Zr5MoN6 [C2/m] by r²SCAN → E_form -1.66 eV/atom
ordered TiSnW0.5Mo0.5O7(001) slab [P-1] by r2SCAN+rVV10 → semilocal ionisation potential IP = E_vac − E_V 8.83 eV, semi-local DFT electron affinity (EA) 6.82 eV
La5NSe4(100) slab [I4/m] by r²SCAN → E_vac − E_F 1.83 eV
ilmenite-type ZnGeO3 by r2SCAN+rVV10 → cell volume per atom 9.8 Å³/atom
NaReO3 [P21/m] by HSE → cell volume per atom 11.1 Å³/atom
monoclinic Ga2O3 by HSE → computed minimum vertical gap between the valence and conduction bands 4.20 eV, computed band gap including spin-orbit coupling 4.18 eV; vs expt.: smallest direct gap = 4.76 eV (β, monoclinic), band gap = 4.6 eV (beta, monoclinic, powder, 300 K, diffuse reflectance)
TiMo3C4(01-13) slab [P-3m1] by r²SCAN → E_vac − E_F 4.14 eV
Li2CdSnS4 [C2221] by r2SCAN+rVV10 → cell volume per atom 23.5 Å³/atom; vs expt.: Li2CdSnS4 (Pmn21): volume = 22.48 Å³/atom (296 K, diffraction)
Ca8Mn15BeP16 [P3m1] by r²SCAN → maximum on-site magnetic moment 3.91 μ_B, magnetization 0.00 T, energy gain of the FM state over the most stable alternative spin configuration -400.2 meV per magnetic atom
Tm2ZrS5(001) slab [Pnma], against: TiO2 by r2SCAN+rVV10 (remark: 4f levels left out) → semilocal ionisation potential IP = E_vac − E_V 6.34 eV, semi-local DFT electron affinity (EA) 4.76 eV
FeAuO3 [Pnma] by r2SCAN+U → K_0 147 GPa
Y4O4(O2)F2 [R-3m] by HSE → computed minimum vertical gap between the valence and conduction bands 5.25 eV